At the PW91 level, WVSi2 in Pmm2 (+2.4% biaxial strain in the (010) plane) shows a theoretical band gap of 0.00 eV.

According to PW91, ZrSiC$_2$ in #186 has a theoretical minimum direct band gap of 0.737 eV.

At the LDA level, Hf$_2$ZrSe$_3$Te$_3$ in #156 shows a density of states within about 0.2 eV of the Fermi energy of 0.254 states/eV per atom.

At the PBE level, Fe$_5$Ni in #65 shows a distance from iron to the furthest atom in its first coordination sphere of 2.488 Å.

At the SCAN level, a two-dimensional crystal of BiSbSe$_2$Te (+2% equibiaxial in-plane strain) shows an EA of 5.13 eV.

At the PBE+U level, Na$_4$FeNi$_3$O$_8$ in #12 shows a ΔH$_f$ of -1.46 eV per atom.

According to PBEsol, LaMnZn$_2$ in #123 (-2.25% equibiaxial strain in (001), other strain components zero) has a ⟨d$_{NN}$⟩ of 2.719 Å, a minimum first-shell distance around Zn of 2.580 Å and a distance from zinc to the furthest atom in its first coordination sphere of 2.641 Å.

At the PBE level, lanthanum silver oxysulfide (LaAgOS) in #156 (biaxial ε$_∥$ = +0.8%, (0001) plane) shows a strain energy per atom of 1.814 meV/atom and a mean biaxial stress (tension positive) of 1.713 GPa.

According to r²SCAN+D3(BJ), TaPbS3Te in P3m1 (at 0.5 GPa) has a density of states within about 0.2 eV of the Fermi energy of 0.496 states/eV per atom.

At the PBEsol level, AgScO2 in P3m1 (remark: doubtful) shows a hole effective mass (harmonic mean over directions) of 2.688 m₀.

According to SevenNet-l3i5 (machine-learned potential), Fe2CoPd in P4/mmm (remark: doubtful: it relaxed to a cell whose proportions differ from the given one's by over 8%) has a lowest q = 0 optical phonon frequency ν$_{opt}$ (minus sign if imaginary) of -182.6 cm-1.

According to LDA, CoCu$_2$ in #225 has a density of states within about 0.2 eV of the Fermi energy of 1.799 states/eV per atom, a mean Fermi velocity ⟨v$_F$⟩ of 1.421 10⁵ m/s, a DOS spin polarization near E$_F$ of -74.78 % and a maximum atom-resolved spin moment of 1.239 μB.

At the revPBE level, cubic Ba$_2$BiTaO$_6$ in #225 shows a theoretical minimum direct band gap of 2.672 eV. Measurements on Ba2BiTaO6 (R-3) find a band gap of 3.2 eV (film, 40 nm, optical absorption).

At the WC level, Ge$_3$Se$_2$O$_4$ in #5 shows a ΔH$_f$ of -0.94 eV per atom.

At the LDA level, Br$_2$Cl$_3$F$_3$ in #8 (remark: doubtful: it includes the strain energy of another functional's geometry) shows a ΔH$_f$ of -0.68 eV per atom.

At the PBE level, Sn$_2$HfGeN$_4$ in #8 shows a unit-cell edge length a of 9.531 Å, a b-axis length of 5.898 Å, a unit-cell parameter c of 5.336 Å, a calculated density of 7.148 g cm⁻³, a ⟨d$_{NN}$⟩ of 1.998 Å and an angle between the a and c axes of the conventional cell of 122.5 degrees.

According to revTPSS, TeMoO$_6$ in #11 (remark: doubtful: it includes the strain energy of another functional's geometry) has a ΔH$_f$ of -1.14 eV per atom.

According to PET-OMat-S (machine-learned potential), Bi$_4$GaAlSb$_6$ in #6 has a ΔH$_f$ of 0.06 eV per atom.

At the PBEsol level, Rh3PtNi2Al6 in P4mm shows a ΔH$_f$ of -0.90 eV per atom.

According to r2SCAN, MgCdZnO$_3$ in #156 (biaxial ε$_∥$ = -1%, (11$\bar{2}$0) plane) has an atomic volume of 10.6 Å3/atom.

According to PBE, NaNbO3 in Amm2 has an electron effective mass of 0.50 m₀.

According to PBE+D3(BJ), monoclinic indium monoselenide in #12 has a theoretical minimum direct band gap of 1.008 eV. In experiments on InSe (rhombohedral, R3m), the smallest direct gap is 1.35 eV.

According to PBEsol, Mg$_6$SSe$_4$Te in #156 has a hole effective mass (harmonic mean over directions) of 0.475 m₀.

According to PBEsol, CoNi3Si4 in R3 (-1% uniaxial strain along [0001]) has a density of states within about 0.2 eV of the Fermi energy of 0.270 states/eV per atom, a strain energy per atom of 0.777 meV/atom and a uniaxial stress (tension positive) of -2.415 GPa.